First-principles data

- monoclinic Ge₂BiGaTe₅ (space group Cm, no. 8), lattice fixed to that of Ge₂BiSbTe₅: HSE calculated band gap 0.60 eV
- tetragonal LaNi₂Ge₂ (space group I4/mmm, no. 139): r2SCAN+rVV10+SOC calculated band gap 0.00 eV [experiment: band gap 0 eV (a metal, no gap)]
- monoclinic Cu₂Al (space group C2/m, no. 12), lattice fixed to that of Ag₂Al: SG4 calculated band gap 0.00 eV
- hexagonal Eu₂Ag₆AlGa₃ (space group P6̄m2, no. 187): HSE calculated band gap 0.00 eV
- orthorhombic Pt₅Cu (space group Amm2, no. 38): r²SCAN calculated band gap 0.00 eV
- Y2HfIn3 (space group P4/mmm): r²SCAN calculated band gap 0.00 eV
- tetragonal LiYS₂ (space group P4/mmm, no. 123): B3LYP calculated band gap 1.75 eV
- tetragonal MgLaSn₂ (space group P4/mmm, no. 123): HSE calculated band gap 0.00 eV
- Fr4ZnP2 (space group R-3m): HISS+SOC calculated band gap 1.11 eV
- monoclinic Zn₂Sn₂P₃Sb (space group C2, no. 5): HSE calculated band gap 1.05 eV
- rhombohedral CuYTe₂ (space group R3m, no. 160): WC calculated band gap 0.23 eV [experiment: CuYTe2 (low-temperature trigonal, P-3m1): band gap 0.6 eV (ceramic)]
- cristobalite-type boron arsenate, -2.4% biaxial strain parallel to (110): r²SCAN calculated band gap 5.38 eV